DFT results

yttrium cobalt boride (YCo3B2) (P6/mmm); LAK; enthalpy of formation -0.20 eV/atom
cubic rubidium tetrahydridoborate (F-43m); HSE06; enthalpy of formation -0.42 eV/atom [experiment: RbBH4 (Fm-3m): formation enthalpy -56.6 kcal/mol (298 K)]
Be3Mn4Si3O12S (P-43n); revPBE; μ_spin(Mn) 3.99 Bohr magnetons
VAu2 (Cmcm); rVV10; enthalpy of formation 0.01 eV/atom
C15 NbCr2; PBEsol; volume per atom 13.5 Å³ per atom [experiment: volume 14.13 Å³/atom (diffraction)]
AlB2-type magnesium diboride; PBE; bulk modulus K 148 GPa [experiment: bulk modulus 142.5 GPa (ceramic, resonant ultrasound spectroscopy)]
dhcp lanthanum metal; revTPSS; total magnetic moment per atom 0.00 μ_B/atom
vanadium hemicarbide (Pbcn); revPBE; P-wave velocity 8.29 km s⁻¹; S-wave velocity VS 4.54 km s⁻¹; characteristic Debye temperature Θ 675 K [experiment: VC0.5 (alloy, orthorhombic, Pbcn): Debye temperature 490 K (calorimetric)]